Computed values

Formula  Space group  Case  Functional  Remark  Result  observed
TiNb3O6  R-3  -  r²SCAN  -  largest principal value of the r2SCAN BTE lattice thermal conductivity tensor at 300 K 13.02 W/(m K)  -
lepidocrocite (FeO2H)  Cmcm, No. 63  (150) surface plane  r2SCAN+U  perhaps lowered by a distortion  γ_surf 0.61 J m⁻²  FeO2H (lepidocrocite (γ), Cmcm): mean surface energy = 0.62 J/m² (surface enthalpy, unhydrated surface)
CrSI  Pmmn, No. 59  (001) surface plane  r2SCAN+rVV10  -  γ_surf 0.13 J m⁻²  -
rhombohedral GdCr3(BO3)4  -  -  r2SCAN+U  -  bulk modulus 192 GPa  -
sodium cobalt aluminum oxide Na3Co2AlO6  C2/m, No. 12  -  r2SCAN+U  -  formation energy -1.98 eV atom⁻¹  -
zinc-blende ZnS  -  temperature: 300  Boltzmann equation in PBEsol  -  PBEsol-BTE ⟨κ_lat⟩ at 300 K 40.90 W/(m K); lattice thermal conductivity along the least conductive direction at 300 K (BTE, PBEsol) 40.90 W/(m K); max/min anisotropy ratio of κ_lat at 300 K from Boltzmann transport calculations using the PBEsol functional 1.00; mean relative phonon linewidth at 300 K (BTE, PBEsol) 1.53 %; coherence fraction κC/κL at 300 K (PBEsol, BTE) 1.16 %  thermal conductivity = 27 W/(m K) (300 K)
Mn3Co4Ga intermetallic  I4/mmm, No. 139  j: 0.5, double counting: fixed, bands: r2scan, kelvin: 600  r2SCAN+DMFT at 600 K with J = 0.5 eV and a fixed double counting, paramagnetic, with an assumed rate for phonons  -  electrical resistivity ρ of the paramagnetic phase at 600 K from DMFT 89 μΩ·cm; paramagnetic DMFT Seebeck coefficient at 600 K -12 μV K⁻¹  -
HfFeAl  Amm2  -  r²SCAN  the magnetic order is undecided  magnetic moment per atom 0.00 Bohr magnetons per atom  -
rutile MnF2  P42/mnm  -  r²SCAN  -  magnetic moment per atom 0.00 Bohr magnetons per atom  -
ordered Mg0.25Zn0.75Se  I-42m, No. 121  temperature: 300, grain: 1  HSE  -  lattice thermal conductivity along the most conductive direction at 300 K from the Boltzmann transport equation with HSE06 12.92 W/(m K); orientation-averaged phonon thermal conductivity at 300 K excluding phonon-isotope scattering (BTE with the HSE06 hybrid functional) 13.47 W/(m K); Γ_4ph/Γ_total of heat-carrying modes (300 K, BTE, HSE06) 15.0 %; phonon mean free path at which the normalized cumulative κL reaches 0.5 (BTE with HSE06, T = 300 K) 148.0 nm; lattice thermal conductivity along the a axis at 300 K from the Boltzmann transport equation with HSE06 12.89 W/(m K); κL along b at 300 K (BTE, HSE06) 12.89 W/(m K)  -
Ba2InSbO6  Fm-3m, No. 225  -  DD-RSH-CAM with spin-orbit coupling  -  computed DD-RSH-CAM minimum direct gap minus fundamental gap 0.00 eV  -
D023 ZrAl3  I4/mmm  -  r²SCAN  -  RMS Fermi velocity vF,rms 7.45 10⁵ m/s  -
In3AsS3  R3m  (11-20) surface  r2SCAN+rVV10  -  ionization potential 4.91 eV  -
BaMn2Bi2 intermetallic  P-3m1, No. 164  (10-11) surface plane  r²SCAN  -  γ_surf 0.35 J m⁻²  -
V5Mn4Ru  P4/mmm  no spin  r²SCAN  -  cell volume per atom 12.0 Å3/atom  -
Sc4As3Se  Cmmm  -  r²SCAN  -  bulk modulus 91 GPa  -
manganese tungsten oxide Mn3WO6  R-3, No. 148  -  r²SCAN  -  magnetic moment per atom 0.00 Bohr magnetons per atom  -
zirconium nitride Zr3N2  R-3c, No. 167  (10-14) surface plane  r²SCAN  -  γ_surf 2.25 J m⁻²  -
BaCrP2O7  P-1, No. 2  -  r2SCAN+U  -  ρ_calc 4.15 g/cm3; energy relative to competing phases 1 meV/atom  -
CaWN3  C2/m  -  r²SCAN  -  bulk modulus 125 GPa  -
AcIr3Ga2 intermetallic  P6/mmm, No. 191  -  r²SCAN  -  ρ_calc 14.38 g/cm3; energy relative to competing phases -63 meV/atom; E_coh per atom 5.83 eV atom⁻¹; electronic DOS g(EF) 0.52 per eV per atom  -
cadmium beryllium oxide Cd2BeO3  Cmc2_1, No. 36  -  HSE  -  computed min. direct gap 2.41 eV; ρ_calc 6.47 g/cm3; energy relative to competing phases 60 meV/atom  -
LaMg4Ag2 intermetallic  P4_2/mnm, No. 136  (201) surface plane  r²SCAN  -  γ_surf 0.94 J m⁻²  -
lanthanum copper germanide LaCuGe2  Cmcm, No. 63  -  linear response in r2SCAN  -  λep 0.40  -